{"formula": "AlAs₄Ga₃", "sg": "I4̄2m", "case": "uniaxially strained by +3% along [100]", "xc": "HSE06@PBE", "calculated min. direct gap [eV]": 1.301, "expt.": "Ga0.75Al0.25As (alloy, F-43m): band gap = 1.81 eV (film, 300 K, direct, reflectivity)"}
{"formula": "SrGa2TiO6", "sg": "R32", "xc": "HSE06", "calculated min. direct gap [eV]": 3.251}
{"formula": "Mg₃O₄Zn", "sg": "Pm3̄m", "xc": "LDA+U", "calculated min. direct gap [eV]": 3.718}
{"formula": "2H-CuGaO2", "sg": "P63/mmc", "xc": "GW (G0W0 from PBE)", "calculated min. direct gap [eV]": 3.265, "expt.": "CuGaO2 (Pna21): band gap = 1.47 eV (powder, diffuse reflectance absorption edge)"}
{"formula": "CsF₆HfRb", "sg": "P3m1", "xc": "GW (G0W0 from PBE)", "calculated min. direct gap [eV]": 10.71}
{"formula": "BaI₃K", "sg": "R3̄", "xc": "PBEsol+D3", "calculated min. direct gap [eV]": 4.021}
{"formula": "O₈Si₃Ti", "sg": "Cmmm", "xc": "PBEsol", "calculated min. direct gap [eV]": 1.706}
{"formula": "HfO₈Si₃", "sg": "P3m1", "case": "constrained to the GeSi₃O₈ lattice", "xc": "PBEsol", "calculated min. direct gap [eV]": 5.072}